compound & space group & case & theory & remark & result & experiment \\
\hline
ferroelectric sodium nitrite & - & -1% uniaxial deformation along [010] & PBE & - & lowest zone-center optical phonon frequency (negative if imaginary) 123.3 1/cm; average high-frequency dielectric constant 2.210; orientationally averaged refractive index in the long-wavelength limit 1.487 & unstrained NaNO2 (Imm2): refractive index = 1.3455 (single crystal, along a, minimum deviation) \\
Al$_{2}$RhLi & No. 225 & - & PBE & - & ρ$_{calc}$ 4.954 g cm⁻³; nearest-neighbor distance averaged over all atoms 2.613 Å; unit cell dimension a 6.033 Å; ⟨d$_{NN}$⟩ (Al site, 8-fold coordination) 2.613 Å & a = 5.977 Å (diffraction) \\
W$_{2}$NbZrN$_{4}$ & No. 25 & - & PBE & - & average DOS within approximately ±0.2 eV of the Fermi level 0.271 states/eV per atom & - \\
Ti$_{2}$CSi & No. 25 & +0.8% (001) biaxial strain & PBEsol & - & average DOS within approximately ±0.2 eV of the Fermi level 0.580 states/eV per atom; average v$_{F}$ 2.321 10⁵ m/s; energy relative to the unstrained structure 1.158 meV atom⁻¹; mean biaxial stress (tension positive) 2.453 GPa & - \\
ordered W$_{0.5}$Mo$_{0.5}$N & No. 51 & - & PBE & - & average DOS within approximately ±0.2 eV of the Fermi level 0.438 states/eV per atom & - \\
Zn$_{2}$ScSe$_{3}$F & No. 187 & - & optB88-vdW & - & V/N 18 A^3/atom & - \\
ordered ZrSe$_{0.5}$Te$_{1.5}$ & No. 156 & shear strain of +4.5% between the [11$\bar{2}$0] and [0001] directions & PBE+D3(BJ) & - & nearest-neighbor distance averaged over all atoms 2.811 Å; shortest Zr nearest-neighbour distance 2.677 Å; largest Zr–ligand distance in the first coordination shell 2.914 Å & - \\
L10 ZnNi & No. 123 & +3% (001) biaxial strain & PET-MAD-S 1.6 (machine-learned potential) & without LO-TO splitting & ω$_{max}$(Γ) 261 1/cm & - \\
ordered CaBr$_{1.5}$I$_{0.5}$ & No. 187 & - & SevenNet-0 (machine-learned potential) & - & elastic constant C$_{44}$ 6.44 GPa; isotropic Poisson ratio (VRH) 0.388 & - \\
BiMgInH$_{6}$ & No. 156 & - & r²SCAN & - & ΔE$_{f}$ 0.3 eV atom⁻¹ & - \\
KCd4P3 & R-3m & -3% biaxial strain in the (0001) plane & PBEsol & without LO-TO splitting & ω$_{max}$(Γ) 297 1/cm & - \\
NbHfCN & No. 160 & +1.5% uniaxial deformation along [1$\bar{1}$00] & PBE & - & V/N 12 A^3/atom & - \\